Calculated properties

Within hybrid DFT (HSE06), delafossite AgRhO2 [R-3m] is found to have a theoretical bandgap of 2.11 eV. In the lab, it shows a band gap of 1.7 eV (powder, diffuse reflectance).

Within DFT (r2SCAN), NaPO3NH3 [P6_3] is found to have a theoretical bandgap of 5.90 eV.

MoPo2Te2 [P-6m2] was studied in r²SCAN+rVV10, where its theoretical bandgap equals 0.00 eV.

Within hybrid DFT (HSE06), CaMgBr4 [P2/m] is found to have a theoretical bandgap of 5.23 eV.

Within evGW0, Sr2ScAsO6 [Fm-3m] is found to have a theoretical bandgap of 6.53 eV.

FeRuOs4 [P-6m2] was studied in DFT (r2SCAN), where its theoretical bandgap equals 0.00 eV.

Within hybrid DFT (HSE06), NaGeI3 [Cmc2_1] is found to have a theoretical bandgap of 2.54 eV.

AgAlSnS4 [I-4] was studied in hybrid DFT (HSE06), where its theoretical bandgap equals 2.69 eV.